With r²SCAN, we obtain for rhombohedral CsO₃Sb (R3̄, #148) a static dielectric constant of 6.8. Calculations on Li2ZnTeSe (P3m1) with r²SCAN yield a magnetic moment per atom of 0.00 μ_B/atom. Calculations on tetragonal CdGeLi₂O₄ (I4̄, #82) with r²SCAN yield an enthalpy of formation of -1.89 eV atom⁻¹. Calculations on orthorhombic BaIn₄Ir (Pmma, #51) with r²SCAN yield a flat-surface absorptance averaged over the solar spectrum of 43 %, a Q_LSP (−ε′/ε″) at 633 nm of 0.16, an optical reflectivity at a wavelength of 633 nm of 61 %, a visible light transmittance of a film 10 nm thick of 20 % and a difference in %R between polarizations (λ = 633 nm) of 14 points. With r2SCAN+rVV10, we obtain for rhombohedral Cr₂Se₃ (R3̄c, #167) a volume of 19.8 A^3/atom. Measurements on Cr2Se3 (R-3) find a volume of 19.49 Å³/atom (diffraction). With r2SCAN+rVV10, we obtain for BaTa2O2Cl8 (P4nc) (no spin) a calculated energy gap of 3.39 eV. With an optimally tuned hybrid (PBE-based, with a spin-orbit correction), we obtain for tetragonal AlAs₄CuGe₂ (I4̄, #82) a calculated direct–fundamental bandgap difference (optimally tuned hybrid functional) of 0.05 eV. Calculations on Th3Mg2C (P4132) with GGA-PBEsol yield a magnetic moment per atom of 0.00 μ_B/atom. Calculations on monoclinic O₄PTb (P2₁/c, #14) with r²SCAN yield a mean linear thermal expansion coefficient at 300 K within the full quasi-harmonic approximation (r2SCAN) of 7.9 ppm/°C and a r²SCAN fraction of the positive part of CTE(300 K) compensated by modes with γi < 0 of 2 %. With r²SCAN, we obtain for trigonal Cu₂P₂Th (P3̄m1, #164) a Fermi surface complexity factor at an electron concentration of 10²¹ cm⁻³ and 600 K of 3.2 and a p-type Fermi surface complexity factor Nv*K* (10²¹ cm⁻³, 600 K) of 4.8. With HSE, we obtain for orthorhombic GeTe (Pnma, #62) a calculated energy gap of 0.54 eV. In the lab, GeTe (amorphous) shows an optical gap of 0.7 eV (amorphous). With a learned potential, harmonic, on a structure that the potential relaxed and DFT didn't, we obtain for SrBe3P3 (Pm-3n) (element: Sr) a wavenumber of the lowest-lying q = 0 optical phonon computed with an ML potential (negative for an unstable mode) of 64 cm-1, an ω_max(Γ) (MLIP, no LO-TO splitting) of 644 cm-1, a lowest phonon frequency at cell-doubling wavevectors from a machine-learning potential (negative if imaginary) of 57 cm-1, a MLIP minimum phonon frequency ω_min (negative if imaginary, otherwise 0) of -103 cm-1 and a maximum phonon frequency (machine-learning potential) of 644 cm-1. Calculations on orthorhombic Nb₂O₆Sr (Pmc2₁, #26) with r²SCAN yield an enthalpy of formation of -3.09 eV atom⁻¹. Calculations on Zr2Au2In (P4/mbm) with r²SCAN yield a theoretical density of 11.14 g cm⁻³, an E_hull (compound itself excluded from the hull) of 45 meV per atom, an atomisation energy per atom of 4.70 eV atom⁻¹ and a total density of states (TDOS) at EF of 0.50 per eV per atom. With GGA-PBEsol, we obtain for hexagonal BSi₂Ti₆ (P6̄2m, #189) an electron-phonon resistivity at 300 K along the direction of highest conductivity of 13.93 μΩ cm, an electrical resistivity anisotropy ratio (max/min) of 4.86, a Ziman resistivity ρe-ph at T = 77 K of 2.59 μΩ cm, a temperature coefficient of the phonon-limited resistivity at 300 K of 0.41 % per K, a Drude relaxation time at 300 K of 19.6 fs and a plasma frequency (PBEsol) of 2.90 eV. With r²SCAN, we obtain for tetragonal BaCN₂ a maximum zone-center phonon frequency without the nonanalytic correction of 2001 cm-1, a Raman scattering efficiency of the strongest peak in the 120–400 cm⁻¹ range of 597.1 10⁻⁹ per cm and steradian, a Raman efficiency summed over all non-longitudinal modes between 120 and 400 cm⁻¹ of 1097.8 10⁻⁹ per cm and steradian and an area of the dominant Raman band in the 120–400 cm⁻¹ window normalised to the whole-spectrum area of 49 %. Experiment gives it a highest zone-centre phonon of 1960 cm⁻¹ (tetragonal, powder, FT-IR).